| Formula | Symmetry | Case | Method | Remark | net magnetization [μB per atom] | lab value |
|---|---|---|---|---|---|---|
| monoclinic FeNbO$_4$ | P2/c | - | GGA-PBEsol | not the ground state | 0.8 | - |
| tetragonal Ba1 Ca1 O6 V2 | P4/mmm | in the SrCaV$_2$O$_6$ lattice | GGA-PBE | doubtful | 0.1 | - |
| NiAs-type CrTe | - | - | WC | - | 1.7 | saturation moment per atom = 1.2 μB (extrapolated to 0 K) |
| Co2Mn5VO12 | C2/m | - | r²SCAN | - | 1.3 | - |
| tetragonal Na1 O2 S1 V1 | P4/mmm | in the NaTaO$_2$S lattice | r²SCAN | - | 0.0 | - |
| tetragonal Al2 Ga1 Mn2 Pb1 | P4mm | - | GGA-PBE | - | 0.7 | - |
| cubic Fe1 Pd1 | Pm-3m | in the CoFe lattice | GGA-PBEsol | - | 1.6 | unstrained Fe0.5Pd0.5 (alloy, Fm-3m): saturation moment per atom = 1.604 μB |
| hexagonal S2 Se2 V1 W1 | P-6m2 | - | PBE+D3(BJ) | - | 0.1 | - |
| P2 S6 Ti1 V1 | - | 2D sheet, -0.8% in-plane biaxial strain | GGA-PBE | doubtful | 0.1 | - |
| tetragonal O4 Rh1 Sr2 | I4/mmm | - | GGA-PBE | - | 0.2 | - |
| monoclinic Cr1 Pt1 S4 | P2/m | - | GGA-PBE | - | 0.4 | - |
| hexagonal F14 Ni3 Sr4 | P-62m | - | r²SCAN | - | 0.1 | - |
| rhombohedral BiFeO$_3$ | - | biaxially strained by +1.2% in the (0001) plane | GGA-PBE | - | 0.0 | BiFeO3 (perovskite): saturation moment per atom = 0.01 μB (in a saturating field, 5 K, weak ferromagnetism of canted antiferromagnet, epitaxial film, SQUID magnetometry) |
| orthorhombic Co7 Rh1 | Amm2 | - | SCAN | - | 1.6 | - |
| cubic Cs2 F6 Mo1 Na1 | Fm-3m | - | r²SCAN | - | 0.3 | - |
| hexagonal Fe3 Te3 Tl1 | P6$_3$/m | [0001] axis strained uniaxially by -1% | HSE | - | 1.1 | - |
| Fe3Si | Pm-3m | - | GGA-PBE | - | 1.6 | Fe3Si (D0_3, Fm-3m): saturation moment per atom = 1.15 μB (polycrystal, 300 K, MPMS magnetometry) |
| DyBi2O4Br | P4/mmm | on the lattice of DyBi2O4Cl | GGA-PBEsol | - | 0.6 | - |
| cubic H3 Mn1 Na1 | Pm-3m | biaxially strained by -0.75% in the (111) plane | GGA-PBE | not the ground state | 0.0 | - |
| trigonal Co3 Cu1 | P-3m1 | biaxially strained by +0.75% in the (11-20) plane | GGA-PBEsol | - | 1.2 | - |
| orthorhombic Mn1 S1 | Cmc2$_1$ | [100] axis strained uniaxially by -0.75% | GGA-PBEsol | - | 0.0 | - |
| tetragonal Bi2 Fe2 Li1 Na1 | P4mm | - | GGA-PBE | - | 0.8 | - |
| cubic Pt1 Si1 V1 | F-43m | - | GGA-PBE | - | 0.3 | - |
| EuSi3 | P4/mmm | - | GGA-PBEsol | - | 0.0 | - |
| CuSn2ZnO4 | P4/nmm | - | rVV10 | - | 0.0 | - |
| hexagonal Mn3 Sn2 V3 | P-6m2 | +1.6% biaxial strain in (0001), no Poisson relaxation | GGA-PBEsol | - | 0.4 | - |
| B27 FeB | - | magnetic moments reversed on every other (010) plane | GGA-PBEsol | - | 0.0 | FeB (beta-FeB type, Pnma): saturation moment per atom = 0.55 μB (4 K, magnetometry) |
| PtCuNi | F-43m | - | r²SCAN+rVV10 | - | 0.3 | - |
| CrFe2 | Fmmm | +1% biaxial strain in the (001) plane, other dimensions held | GGA-PBEsol | - | 0.0 | - |
| cubic Mn1 Te1 | Fm-3m | - | GGA-PBEsol | - | 2.1 | - |
| orthorhombic perovskite CaMnO$_3$ | - | ferromagnetic order | PBE0 | - | 0.6 | - |
| Ca3CuVO6 | C2/c | - | r²SCAN | - | 0.2 | - |